Simulation summary

ScVO4 [P2/c]; r2SCANh; theoretical band gap E_g: 3.04 eV; vs measured: ScVO4 (I41/amd): optical gap = 3.49 eV (77 K, lowest band of the luminescence excitation spectrum)
LaYRu4 [F-43m, #216]; HSE06; theoretical band gap E_g: 0.00 eV
Zr3Te2Se [R32, #155]; r²SCAN; average volume per atom: 22.9 A^3/atom
BiSb3S4F4 [Pm]; rVV10; Γ-point frequency of the computational cell's topmost phonon branch: 324.8 cm-1
MgNi2Ga [P4/mmm, #123], using the MgPd2Ga cell parameters; SCAN; magnetic moment: 0.10 Bohr magnetons per atom
L12 Pt3Ag, +1% uniaxial strain parallel to [110]; HSE06; theoretical band gap E_g: 0.00 eV
sodium triniobate (NaNb3O8) [C2/c, #15]; PBEsol; G_H: 52.90 GPa; modulus of elasticity (Hill average): 135.9 GPa; polycrystalline Poisson's ratio ν (Hill average): 0.285; polycrystalline longitudinal sound velocity: 5.999 km/s; v_t (polycrystal): 3.290 km/s
Li2AlIrO4 [P2/m, #10]; r²SCAN; average volume per atom: 8.9 A^3/atom
TaW2N3 [P31m]; r²SCAN; theoretical band gap E_g: 0.00 eV
ordered BaS0.25Se0.75 [P4/mmm, #123]; PET-OMAD-S (machine-learned potential); formation enthalpy: -2.04 eV/atom
AsTeCl [C2/m, #12]; LDA; theoretical band gap E_g: 0.72 eV
AuIn [P4/nmm, #129]; r2SCAN+D3(BJ); D(E) averaged from about 0.4 eV below to about 0.4 eV above E_F: 0.292 states/eV per atom
Cu2CdSnSeTe3 [Cm, #8], +1.5% uniaxial strain parallel to [010]; HISS; theoretical minimum direct energy gap: 1.059 eV; strain energy per atom: 1.246 meV/atom; σ (uniaxial, tension positive): 0.931 GPa
Ti3Fe2Zn [P4/mmm, #123], external pressure of 7.5 GPa; r2SCAN+rVV10; average volume per atom: 12.9 A^3/atom
Cd2InN [R-3m], on the lattice of Mg2InN; r²SCAN; mean nearest-neighbour (NN) spacing: 2.481 Å; mean Cd-site bond distance (CN = 3): 2.282 Å
Mn4AlC [I422, #97]; PBEsol (remark: without LO-TO splitting); highest optical phonon frequency at Γ: 653 cm-1
La2AgPt5Al4 [Cmmm]; PET-OMat-S (machine-learned potential); formation enthalpy: -0.97 eV/atom
AuAs [P-3m1, #164], using the PtAs cell parameters; rMS-RPBEl; theoretical band gap E_g: 0.00 eV
Mg2CuN2 [C2/m, #12]; SevenNet-l3i5 (machine-learned potential); lowest optical phonon frequency at Γ (imaginary shown as negative): 112.2 cm-1
CaFeBiHfO6 [R3, #146]; PBEsol (remark: not the ground state); polycrystalline longitudinal sound velocity: 5.219 km/s; v_t (polycrystal): 2.509 km/s; θ_D from the mean sound velocity: 355.5 K
MgYNS [P4/mmm]; TASK; theoretical band gap E_g: 1.68 eV
ordered Mg0.5Zn0.5Se [Pmma, #51]; HSE06; theoretical band gap E_g: 2.59 eV
CdGa4As4Se [R3m, #160]; HSE06; theoretical minimum direct energy gap: 1.169 eV
Ca6ZrSe2S6 [Fm-3m]; rev-vdW-DF2; average volume per atom: 24.7 A^3/atom